Computed values

RbScO₂ [R3̄m]; r²SCAN+U; mean atomic volume 16.5 A^3/atom; vs experiment: RbScO2 (P63/mmc): volume 14.63 Å³/atom (diffraction)